When rhombohedral Mg6HgTe7 (magnesium mercury telluride) (R3m) is calculated with r2SCAN+D3(BJ), the hole mass (harmonic mean over directions) is 0.293 m_e. We ran GGA-PBEsol on Ba2ZrSnO6 (P4/mmm) and found that its formation energy is -2.9 eV per atom. We ran GGA-PBEsol on cadmium tin phosphide chalcopyrite and found that its shear modulus (Hill average) is 30.19 GPa, its Young's modulus (Hill average) is 78.46 GPa, its elastic constant C11 is 91.34 GPa, its elastic constant C12 is 51.94 GPa and its elastic constant C13 is 52.47 GPa. When tetragonal YPbPS (P4/mmm) (ε_biax = -1.2% in the (001) plane) is calculated with AM05 (remark: doubtful), the density of states within about 0.2 eV of the Fermi level is 0.050 states/eV per atom. As measured, TiC (Fm-3m) has a formation enthalpy of -184.1 kJ/mol, or -0.954 eV/atom (298.15 K, oxygen bomb calorimetry). When rock-salt titanium monocarbide (Fm-3m) is calculated with optB88-vdW, the formation energy is -1.0 eV per atom. When cubic tungsten(VI) oxide (uniaxially strained by -3% along [001]) is calculated with GGA-PBEsol (remark: doubtful), the hole mass (harmonic mean over directions) is 1.681 m_e. We ran r²SCAN on Nb (Im-3m) (+2% biaxial strain in the (001) plane, other dimensions held) (remark: doubtful) and found that its energy relative to the unstrained cell is 16.59 meV/atom. When tetragonal BaSnTi2O6 (barium tin titanium oxide) (P4mm) is calculated with B3LYP, the calculated band gap is 2.7 eV. We ran r2SCAN+D3(BJ)-ATM on Sc3B5N8 (P3m1) (on the lattice of Al3B5N8) and found that its density of states within about 0.4 eV of the Fermi level is 0.240 states/eV per atom. When monoclinic GaAl3As3Sb (Cm) (sheared by +4.5% between the [001] and [010] axes) is calculated with HSE06@PBE, the calculated smallest direct gap is 1.638 eV. We ran GGA-PBE on monoclinic Co4HfZrSi4 (cobalt hafnium zirconium silicide) (C2/m) and found that its formation energy is -0.8 eV per atom. We ran GGA-PBE on orthorhombic Cr2MoCN2 (Amm2) (at 6 GPa) and found that its density of states at the Fermi level is 0.592 states/eV per atom. We ran HSE06@PBE on orthorhombic MgZn2Se3 (magnesium zinc selenide) (Imm2) and found that its calculated smallest direct gap is 2.675 eV. When monoclinic Hg8Se2Te3S3 (Pm) is calculated with MACE-MPA-0 (machine-learned potential), the lowest optical phonon at the zone centre (negative if imaginary) is 18.13 cm⁻¹. We ran PET-OMAD-S (machine-learned potential) on monoclinic As2Sb2SeTe5 (Cm) and found that its formation energy is -0.1 eV per atom. When orthorhombic CdHgSeTe (Pmm2) is calculated with PET-OMat-S (machine-learned potential), the formation energy is -0.3 eV per atom. We ran r²SCAN on a sheet of InSe and found that its ionization energy is 6.2 eV. When trigonal ordered CdSe0.5Te0.5 (P3m1) (at 4 GPa) is calculated with GGA-PBEsol, the lowest optical phonon at the zone centre (negative if imaginary) is 17.43 cm⁻¹. When hexagonal K6ZnTe4 (potassium zinc telluride) (P6_3mc) is calculated with AM05, the calculated smallest direct gap is 1.822 eV. We ran r2SCAN+SOC on SrSc2NbO6 (R32) and found that its density of states at the Fermi level is 0.494 states/eV per atom. When tetragonal Hf2AuCuSi4 (hafnium gold copper silicide) (P-4m2) (ε_biax = +1.6% in the (110) plane) is calculated with GGA-PBEsol (remark: doubtful), the energy relative to the unstrained cell is 7.065 meV/atom. When Cu3Au-type PtNi3 is calculated with GGA-PBEsol, the volume is 12 Å³ per atom. When orthorhombic TaNbO5 (tantalum niobium oxide) (Pmn2_1) (ε_biax = +3% in the (001) plane) is calculated with DFT-LDA, the calculated band gap is 2.2 eV. We ran GGA-PBEsol on orthorhombic Cd2ZnS2Se (Imm2) (-3.6% strain along [010], no Poisson relaxation) (remark: doubtful) and found that its static dielectric constant is 10. In experiments on W (Im-3m), the volume is 15.85 Å³/atom (298 K, diffraction). We ran rSCAN on bcc tungsten and found that its volume is 16 Å³ per atom. As measured, unstrained TiMn2 (P63/mmc) has a volume of 13.38 Å³/atom (diffraction). We ran PET-OMat-S (machine-learned potential) on TiMn2 (P63/mmc) (-1.5% biaxial strain in the (0001) plane) and found that its volume is 12 Å³ per atom. We ran PET-OMAD-S (machine-learned potential) on BaSrSi4 (P2/m) and found that its volume is 24 Å³ per atom. We ran PET-MAD-S 1.6 (machine-learned potential) on trigonal WSiC2 (P3m1) and found that its elastic constant C44 is 43.10 GPa. We ran TPSS on β-sodium disulfide (P6_3/mmc) (ε_biax = +0.5% in the (0001) plane) and found that its calculated band gap is 1.5 eV. We ran MACE-MPA-0 (machine-learned potential) on Ba2BiVO6 (Pm) (remark: without LO-TO splitting) and found that its highest zone-center phonon is 763 cm⁻¹. We ran PBE+U on hexagonal K3Na3MnO4 (potassium sodium manganese oxide) (P6_3mc) and found that its formation energy is -1.5 eV per atom. When a 2D sheet of Ti2N2FBr (+1% in-plane biaxial strain) is calculated with HSE, the calculated smallest direct gap is 1.593 eV.